* CH7P7O4 (Pc): HSE06+D3(BJ) theoretical band-gap energy 2.00 eV
* S (Pm-3m), at a pressure of 1.5 GPa: HSE12s theoretical band-gap energy 0.00 eV [experimental value: S (native sulfur, Fddd) at ambient pressure: band gap 2.6 eV (approximate)]
* Ba3ZnP2O (P4/mmm): r2SCAN theoretical band-gap energy 0.81 eV
* Ba2MnZnO2SeS (P3m1), in the ferromagnetic phase: evGW0@r2SCAN theoretical band-gap energy 2.09 eV
* CaFeOS (P2_1), constrained to the CaFeOSe lattice: HSE06 theoretical band-gap energy 2.87 eV [experimental value: unstrained CaFeOS (polar hexagonal layered, CaZnOS type, P63mc): band gap 1.43 eV (powder, diffuse reflectance UV-visible spectroscopy)]
* Rb2PbTe2 (Ibam), +1.5% biaxial strain in the (001) plane: ωB97X theoretical band-gap energy 5.39 eV
* Fe8Al3 (R-3m), spin polarisation off: OFR2 theoretical band-gap energy 0.00 eV
* Cs2HfF4Br2 (C2/m): HSE06 theoretical band-gap energy 6.31 eV
* C18H10Cl2Sb2 (P2_1/c): HSE06+D3 theoretical band-gap energy 3.48 eV
* MnHgF2 (C2/m): HSE06 theoretical band-gap energy 0.68 eV
* MnGaGe (P4/nmm), +2% (001) biaxial strain: optB88-vdW theoretical band-gap energy 0.00 eV
* Co3AgAl4 (P4/mmm): HLE17 theoretical band-gap energy 0.00 eV
* Au2NiIn (I4/mmm): HSE06 theoretical band-gap energy 0.00 eV
* Y3Hg4Al2 (C2/m): HSE06 theoretical band-gap energy 0.00 eV
* Cr2MoAu12 (I4/m): r2SCAN theoretical band-gap energy 0.00 eV
* RhSn4 (P3_121), at a pressure of 2 GPa: HISS theoretical band-gap energy 0.00 eV
* Fe6InSi (R-3m), spin polarisation off: r2SCAN theoretical band-gap energy 0.00 eV
* TiWMoCo (Imm2): HSE06 theoretical band-gap energy 0.00 eV
* Ca2Rh3Zn (R-3m): r2SCAN theoretical band-gap energy 0.00 eV
* HfIrAg (Cmcm), on the lattice of HfIrCu: HISS theoretical band-gap energy 0.00 eV
* GeSc2S4 (C2/m), constrained to the GeIn2S4 lattice: HSE06 theoretical band-gap energy 1.36 eV
* Sn2Ge13Si (P3m1), shear strain of +3.6% between the [0001] and [11-20] directions: GFN1-xTB (tight binding) theoretical band-gap energy 0.00 eV
* delta-Pd2Al3 (P-3m1), +2% uniaxial strain along [1-100], other dimensions held: r2SCAN theoretical band-gap energy 0.00 eV
* La2YIn3Se6 (C2/m): optB88-vdW theoretical band-gap energy 1.09 eV